Computed values

Task: estimate the optB88-vdW result for Hf at the Y position (Hf_Y) (10-fold site) in rhombohedral intermetallic Y3Pd2 (No. 148) (1 in every 18 substituted).
Answer: near-Fermi-level density of states (DOS, window half-width ≈ 0.4 eV) 1.024 states/eV per atom

Q: What does HSE give for Se substituting for As in TaNb5AsP5 (P1) (1 in 4)?
A: The calculated occupied-unoccupied gap is 0.000 eV.

Task: estimate the r²SCAN result for Zn substituting for Al in LaScAl2 (P4/mmm) (5% Zn).
Answer: a 3.582 Å, lattice parameter c 7.239 Å, ⟨d⟩ from the doped site to its 13 NNs 3.230 Å and relative change in volume per atom -0.317 %

Task: estimate the SCAN0 result for a neutral Sb-on-P antisite defect (Sb_P) (site 3 of 4) in trigonal ordered InP0.5As0.375Sb0.125 (No. 156) (cell size N_atoms = 48).
Answer: calculated maximum gap around the Fermi energy 0.690 eV and calculated occupied-unoccupied gap 0.690 eV

Task: estimate the LDA result for a (10-10) film of La2Ir (about 11 Å thick, with Ce for the outermost La).
Answer: calculated band gap 0.00 eV

Q: What does PET-OMat-S (machine-learned potential) give for A15 Nb3Pb?
A: The formation energy from the elements is 0.11 eV/atom.
Experiment gives it a formation enthalpy of -41.6 kJ/mol (high-temperature direct synthesis calorimetry).

Task: estimate the r²SCAN result for the (100) surface of BaSO4 (Pnma) (8.8 Å film).
Answer: electron affinity 0.79 eV

Q: What does r²SCAN give for W at the Sc position (W_Sc) in monoclinic yttrium scandium indium nitride (YSc2InN) (No. 10) (1 in every 12 substituted)?
A: The substitution energy is 2.98 eV.

Q: What does r2SCAN+rVV10 give for the (100) surface of TiCoGeSi (Pmn21) (3.8 Å film)?
A: The near-Fermi-level density of states (DOS, window half-width ≈ 0.2 eV) is 1.050 states/eV per atom.

Q: What does r²SCAN give for a neutral Ni vacancy (V_Ni) in tetragonal intermetallic BaCa2LaNi (No. 123) (cell size N_atoms = 30)?
A: The near-Fermi-level density of states (DOS, window half-width ≈ 0.4 eV) is 0.940 states/eV per atom.

Q: What does SG4 give for the (010) surface of NbNiGe (Pnma) (7.5 Å film)?
A: The calculated band gap is 0.00 eV.

Q: What does rev-vdW-DF2 give for Ge2ZrF8 (C2/m)?
A: The formation energy from the elements is -2.88 eV/atom.

Q: What does HSE give for a neutral Al vacancy (V_Al) (next to 4 Ag and 8 Al) in monoclinic intermetallic AgAl (No. 12) (24-site supercell, μ_Ag at the Ag-rich limit) (remark: doubtful: it includes the strain energy of another functional's geometry)?
A: The defect formation energy is 0.80 eV.

Q: What does vdW-DF2 give for rhombohedral intermetallic IrRhNi2Al4 (No. 166)?
A: The near-Fermi-level density of states (DOS, window half-width ≈ 0.2 eV) is 0.564 states/eV per atom.

Task: estimate the r²SCAN result for a slab cut parallel to the (10-11) plane of platinum boride (Pt2B) (film thickness ~10 Å).
Answer: near-Fermi-level density of states (DOS, window half-width ≈ 0.2 eV) 0.324 states/eV per atom

Q: What does OFR2 give for Ag at the vanadium position (Ag_V) in rutile VO2 (1 in every 8 substituted)?
A: The near-Fermi-level density of states (DOS, window half-width ≈ 0.4 eV) is 0.337 states/eV per atom, the spin polarization near EF is 83.12 %, the net magnetic moment of the simulation cell (spin only) is 4 Bohr magnetons and the maximum site-projected spin moment is 1.321 Bohr magnetons.